wurtzite BP [P63mc] by GGA-PBEsol => calculated lowest direct band-gap energy E_dir 2.690 eV; vs experiment: BP (F-43m): smallest direct gap = 4.25 eV (film, photo- and electroreflectance)
carbon [Fd-3m], uniaxial strain ∥ [001]: -0.8% by GW (G₀W₀@PBE) => calculated lowest direct band-gap energy E_dir 7.230 eV; vs experiment: unstrained C (diamond, Fd-3m): smallest direct gap = 7.2 eV (298 K)